Simulation summary

## Y2GaPb2As (space group Amm2, No. 38)
DFT (r2SCAN) results
computed band gap: 0.0 eV

## CdZnSiO4 (space group Imma, No. 74)
HSE06@PBE results
computed band gap: 2.7 eV

## K2TaNbO6 (space group P4mm, No. 99), -1% (001) biaxial strain
DFT-PBE results
computed band gap: 1.6 eV
experiment: unstrained KTa0.5Nb0.5O3 (alloy): band gap 3.6 eV

## hexagonal Gd2O3 (space group P-3m1)
r2SCANh results
remark: doubtful: the k-points may have missed a band edge, or a crossing of bands
computed band gap: 5.3 eV
experiment: Gd2O3 (cubic, Ia-3): band gap 5.4 eV

## Hf2TaS5Se (space group P3m1), +2% uniaxial strain along [1-100]
PBE+D3(BJ) results
computed band gap: 0.0 eV

## ZrSiO4 (zirconium orthosilicate) (space group Pmn21, No. 31)
HSE06@PBE results
computed band gap: 4.6 eV
experiment: ZrSiO4 (I41/amd): band gap 7.1 eV (estimate from synchrotron-excited luminescence spectra)

## AgInOS (space group P3m1, No. 156)
DFT-PBEsol results
computed band gap: 0.0 eV

## V6CoNi (space group Pm-3, No. 200), uniaxial ε_[001] = +3%, ε⊥ = 0
DFT-PBE results
computed band gap: 0.0 eV